Calculations on RhCu2In (space group P4/mmm, #123) (-1.2% strain applied along the [001] axis) with SevenNet-l3i5 (machine-learned potential) (remark: without LO-TO splitting) yield a highest-frequency Γ mode without LO–TO splitting of 196 1/cm.
Calculations on BP (space group P-6m2, #187) with LDA yield an atomic volume of 15.5 Å³/atom. Measurements on BP (F-43m) find a volume of 11.77 Å³/atom (diffraction).
With DD-r²SCANH, we obtain for LiF (space group Fm-3m) (-1.6% biaxial strain in the (110) plane) a calculated band gap of 15.70 eV. Experiment gives unstrained LiF (Fm-3m) a band gap of 13.6 eV (direct, at zone centre).
With MS-B86bl, we obtain for Ca2LaS3 (space group P-3m1, #164) an atomic volume of 24.5 Å³/atom.